Computed values

Compound & Space group & Functional & Remark & Result & measured \\
\hline
YPdAs & P-62m, no. 189 & r²SCAN & - & ΔE$_{f}$ -1.3 eV atom⁻¹ & - \\
Cs$_{3}$Cu$_{2}$O$_{3}$ & I4/mmm, no. 139 & r²SCAN & - & magnetic moment 0.1 Bohr magnetons per atom & - \\
CoF3 & Ibam & r2SCAN+U & - & largest atom-resolved magnetic moment 3.09 Bohr magnetons; μ$_{0M}$ 0.00 T; magnetic energy difference ΔE = E$_{other}$ − E$_{FM}$ (lowest-energy other order) -193 meV per magnetic atom & CoF3 (R-3c): ordered moment 4.4 μB (for Co, 4.2 K) \\
Li$_{2}$AlCrS$_{4}$ & P2/m, no. 10 & GGA-PBE & - & mass density 2.88 g/cc; E$_{coh}$ per atom 4.01 eV atom⁻¹ & - \\
BaZnGeO$_{4}$ & P6$_{3}$, no. 173 & HSE & - & calculated smallest direct band-gap energy E$_{g}$,dir 4.89 eV; mass density 5.03 g/cc; energy above the convex hull of competing phases 17 meV/atom & - \\
hexagonal Ni$_{2}$P & - & GGA-PBE & - & mass density 7.33 g/cc; energy above the convex hull of competing phases 1 meV/atom; E$_{coh}$ per atom 4.82 eV atom⁻¹; DOS at E$_{F}$ 0.72 per eV per atom & density 7.33 g/cm³ (hexagonal) \\
HfNb$_{3}$BeB$_{3}$ & Pmm2, no. 25 & r²SCAN & - & ΔE$_{f}$ -0.7 eV atom⁻¹ & - \\
Ba$_{2}$Ca$_{5}$LaRu & Cmcm, no. 63 & r²SCAN & - & mass density 3.11 g/cc; energy above the convex hull of competing phases 12 meV/atom; E$_{coh}$ per atom 2.80 eV atom⁻¹; DOS at E$_{F}$ 1.01 per eV per atom & - \\
Y$_{2}$CoN$_{3}$ & Immm, no. 71 & r²SCAN & the magnetic order is undecided & largest atom-resolved magnetic moment 1.42 Bohr magnetons; μ$_{0M}$ 0.31 T; magnitude of the spin polarisation P at the Fermi energy 81 %; magnetic energy difference ΔE = E$_{other}$ − E$_{FM}$ (lowest-energy other order) 0.0 meV per magnetic atom & - \\
LuB3C3 & R-3c & r²SCAN & - & magnetic moment 0.0 Bohr magnetons per atom & - \\
Cs4BiH & Cmc21 & r2SCAN+rVV10 & - & magnetic moment 0.0 Bohr magnetons per atom & - \\
ErPtAl & P-62m, no. 189 & GGA-PBE & - & mass density 11.04 g/cc; energy above the convex hull of competing phases 24 meV/atom; DOS at E$_{F}$ 0.72 per eV per atom & - \\
rhodochrosite (MnCO3) & - & r2SCAN+U & - & K$_{0}$ 110 GPa & bulk modulus 107 GPa (calcite structure, powder, 300 K, high-pressure energy-dispersive XRD) \\
Ni$_{7}$Cr$_{2}$O$_{10}$ & C2/m, no. 12 & r2SCAN+U & - & mass density 6.13 g/cc; energy above the convex hull of competing phases 42 meV/atom & - \\
Sc$_{2}$InCl$_{5}$F$_{2}$ & P2/m, no. 10 & r2SCAN+rVV10 & - & mass density 2.67 g/cc; energy above the convex hull of competing phases 25 meV/atom; E$_{coh}$ per atom 4.60 eV atom⁻¹ & - \\
Hf$_{2}$IrGe & Pmn2$_{1}$, no. 31 & r²SCAN & - & cell volume per atom 18 Å^3/atom & - \\
NaAg(CO$_{3}$)$_{2}$ & I4/m, no. 87 & r²SCAN & - & cell volume per atom 13 Å^3/atom & - \\
Al2Cr2S5 & P-3m1 & r²SCAN & - & magnetic moment 0.0 Bohr magnetons per atom & - \\
Sr2Cd2P2Te & R-3m & DD-r2SCANH with spin-orbit coupling & - & lowest direct band-to-band transition energy minus band gap in DD-r2SCANH 0.01 eV & - \\
Cs2ZnSn & I4/m & HSE & - & calculated E$_{gap}$ 0.1 eV & - \\
Cu2TiCl6 & R-3 & HSE & - & ΔE$_{f}$ -1.2 eV atom⁻¹ & - \\
BaHgAsF & P4/nmm, no. 129 & r²SCAN & - & magnetic moment 0.0 Bohr magnetons per atom & - \\
Zr3C2N & P63/mmc & r²SCAN & - & G 121 GPa; Young's modulus 309 GPa & - \\
Lu2CSe & R-3m & HSE & - & calculated E$_{gap}$ 0.1 eV & - \\